{"compound": "Si3N4 (silicon nitride)", "space_group": "I-43d, #220", "system": "in the unit cell of Ge3N4", "experimental value": "unstrained Si3N4 (amorphous): band gap = 5.0 eV (stoichiometric)", "method": "DFT-PBE", "calculated band gap [eV]": 2.51}
{"compound": "intermetallic Cu2Ag5In3", "space_group": "Pm, #6", "system": "external pressure of 1.5 GPa", "method": "DFT (r2SCAN)", "calculated band gap [eV]": 0.00}
{"compound": "chromium aluminum niobium selenide (Cr2AlNbSe6)", "space_group": "R3, #146", "system": "ε_biax = +1.5% in the (0001) plane", "method": "DFT-PBE", "calculated band gap [eV]": 0.00}
{"compound": "ordered InP0.25As0.75", "space_group": "P-4m2, #115", "method": "hybrid DFT (HSE06)", "calculated band gap [eV]": 0.43}
{"compound": "calcium cadmium iron oxide (CaCdFe4O8)", "space_group": "R3m, #160", "system": "in the unit cell of CaZnFe4O8", "method": "DFT-PBE", "calculated band gap [eV]": 0.00}
{"compound": "trigonal selenium", "experimental value": "band gap = 1.74 eV", "method": "GLLB-SC", "calculated band gap [eV]": 1.52}
{"compound": "hafnium zirconium tin sulfide (HfZrSnS6)", "space_group": "P3m1, #156", "system": "external pressure of 8 GPa", "method": "DFT-PBEsol", "calculated band gap [eV]": 0.00}
{"compound": "rock-salt mercury sulfide", "space_group": "Fm-3m, #225", "system": "relaxed from R3m", "experimental value": "HgS (P3221): band gap = 2.0 eV", "method": "DFT (LDA)", "calculated band gap [eV]": 0.00}